Calculated properties

compound	space group	functional	remark	top zone-centre optical mode [cm-1]	observed
Zr3MoN4	P-6m2	MACE-MPA-0 (machine-learned potential)	without LO-TO splitting	551	-
Cu2InAlO4	C2/m	PBE	without LO-TO splitting	682	-
TiPdSi2	P21/m	PET-MAD-S 1.6 (machine-learned potential)	without LO-TO splitting	432	-
BiSbSe2Te	C2/m	SevenNet-0+D3(BJ) (machine-learned potential)	without LO-TO splitting	174	BiSbSe2Te (alloy, R-3m): highest zone-centre phonon = 186.6 cm⁻¹ (5 K, Raman)
In2GaTe2Se	P3m1	PBEsol	without LO-TO splitting	128	-
Ca3GaAl2Sb	Imm2	SevenNet-l3i5 (machine-learned potential)	without LO-TO splitting	347	-
Ti2MnCo	P4/mmm	MACE-MPA-0 (machine-learned potential)	without LO-TO splitting	318	-
PbSnSTe	R3m	PBEsol	without LO-TO splitting	162	-